kagome Sn₆Mn₆Lu in P6/mmm was studied in RPBE, where its net magnetization equals 1.0 μB/atom. Within GGA-PBE, Be₃Cd₃SSe₅ in P3m1 is found to have a lowest optical-branch frequency at the BZ center (negative for an imaginary mode) of 23.14 1/cm. Within optB88-vdW, zinc-blende InSb in F-43m (+2% uniaxial strain along [001]) is found to have an E(ε) − E(0) of 1.554 meV per atom and an axial stress under uniaxial loading (tensile positive) of 0.693 GPa. Within PET-OMAD-S (machine-learned potential), HfBa₂O₄ in I4/mmm (at 4 GPa) is found to have an average volume per atom of 16 Å^3/atom. Measurements on GaN (P63mc) find a volume of 11.52 Å³/atom (diffraction). Within GFN1-xTB (tight binding), GaN is found to have an average volume per atom of 13 Å^3/atom. Al₂CoCu in P4/mmm was studied in revPBE, where its elastic Debye temperature θD equals 501.7 K. Al₂TiLa₃O₉ in P4/mmm was studied in GGA-PBE, where its average volume per atom equals 12 Å^3/atom. Experiment gives unstrained CoSi2 (Fm-3m) a volume of 12.87 Å³/atom (diffraction). Within GGA-PBEsol, fluorite-type CoSi2 in Fm-3m (-2% biaxial strain in the (001) plane) is found to have an average volume per atom of 12 Å^3/atom. Within MACE-MPA-0 (machine-learned potential), Al₂Ga₃N₃As₂ in R3m is found to have an average volume per atom of 15 Å^3/atom. ScGe₂SbTe₅ in P3m1 was studied in GGA-PBE (remark: doubtful: it includes the strain energy of another functional's geometry), where its ΔHf equals -0.4 eV atom⁻¹. TiGeC₂ in P6₃mc (-0.8% isotropic strain within the (0001) plane) was studied in PET-OMat-S+D3(BJ) (machine-learned potential), where its lowest optical-branch frequency at the BZ center (negative for an imaginary mode) equals 74.84 1/cm. Sn₂ZnMgO₆ in R3 was studied in GGA-PBE, where its calculated density equals 6.034 g/cm3, its average nearest-neighbor distance ⟨dNN⟩ equals 2.047 Å, its length of lattice vector a equals 5.326 Å, its length of lattice vector c equals 14.22 Å and its average Sn-site bond length (6 nearest neighbors) equals 2.107 Å. Within GGA-PBE, β-Ge₃N₄ (+1% isotropic strain within the (0001) plane) is found to have a half-trace of the in-plane stress tensor (compression negative) of 3.855 GPa. Within PET-OMat-S (machine-learned potential), ilmenite CdSnO3 in R-3 (+3% uniaxial strain along [0001]) is found to have an E(ε) − E(0) of 4.713 meV per atom and an axial stress under uniaxial loading (tensile positive) of 3.746 GPa. Within MACE-MPA-0+D3(BJ) (machine-learned potential), ordered MoSe₁.₅Te₀.₅ in P3m1 (uniaxially strained by -0.5% along [112̄0]) is found to have an E(ε) − E(0) of 0.225 meV per atom and an axial stress under uniaxial loading (tensile positive) of -0.693 GPa. InLaO₃ in R3̄c (uniaxially strained by -1% along [0001]) was studied in GGA-PBEsol, where its computed energy gap equals 3.0 eV. In the lab, SnO2 (P42/mnm) shows a band gap of 3.6 eV (bulk). rutile SnO2 in P42/mnm was studied in r²SCAN, where its computed min. direct gap equals 1.733 eV. Within r²SCAN, CuCo₃WTa in R3m is found to have a D(E) averaged from about 0.2 eV below to about 0.2 eV above EF of 1.244 states/eV per atom. ordered InSb₀.₅P₀.₅ in P4̄m2 was studied in r²SCAN+D3(BJ)-ATM (remark: without LO-TO splitting), where its highest optical phonon frequency at Γ equals 284 1/cm. Within GGA-PBEsol, Ti₂InTlS₆ in Pmm2 is found to have a calculated density of 4.466 g/cm3, an average nearest-neighbor distance ⟨dNN⟩ of 2.409 Å, a length of lattice vector a of 4.800 Å, a b-axis length of 9.677 Å, a length of lattice vector c of 4.861 Å and an average In-site bond length (4 nearest neighbors) of 2.507 Å. Within MEAM (force field), Cu₅Pd in C2/m (+0.8% isotropic strain within the (010) plane) is found to have an E(ε) − E(0) of 1.057 meV per atom and a half-trace of the in-plane stress tensor (compression negative) of 1.742 GPa. Ag5CuBi2 in Pmm2 was studied in GGA-PBEsol, where its calculated density equals 11.01 g/cm3, its average nearest-neighbor distance ⟨dNN⟩ equals 2.805 Å, its length of lattice vector a equals 4.623 Å, its b-axis length equals 5.780 Å, its length of lattice vector c equals 5.762 Å and its average Bi-site bond length (12 nearest neighbors) equals 3.097 Å. Within MACE-MPA-0 (machine-learned potential), WNbSi₄ in P2₁/m (+1.2% isotropic strain within the (001) plane) is found to have an E(ε) − E(0) of 6.551 meV per atom and a half-trace of the in-plane stress tensor (compression negative) of 6.070 GPa. Hf₂InKO₆ in P4/mmm (at 5 GPa) was studied in GGA-PBEsol, where its average volume per atom equals 13 Å^3/atom.